DFT results

## SrNb2O6 (space group P4/mmm), +1.5% biaxial strain in the (001) plane
HSE06@PBE results
computed E$_{g}$^dir: 4.031 eV
experimental value: unstrained SrNb2O6 (P21/c): band gap 4.18 eV (powder, UV-vis diffuse reflectance absorption edge)

## YScAl$_{2}$O$_{6}$ (space group I$\bar{4}$2m)
MACE-MPA-0+D3(BJ) (machine-learned potential) results
lowest Γ-point phonon frequency excluding acoustic modes (imaginary reported as negative): -248.3 cm⁻¹

## MnNi$_{3}$ (space group P4/mmm)
PBE results
remark: not the ground state
density of states within about 0.2 eV of the Fermi energy: 1.818 states/eV per atom
⟨v$_{F}$⟩: 1.979 10⁵ m/s
spin polarization near the Fermi level: 0.90 %
largest atomic spin magnetic moment: 1.980 μ_B
experimental value: MnNi3 (Cu3Au type, ordered, Pm-3m): ordered moment 3.18 μB (for Mn, 298 K, neutron diffraction)

## Zn$_{2}$SeS (space group P$\bar{4}$m2), -1% biaxial strain in the (001) plane
PBEsol results
relative change in the (001) interplanar spacing: 1.189 %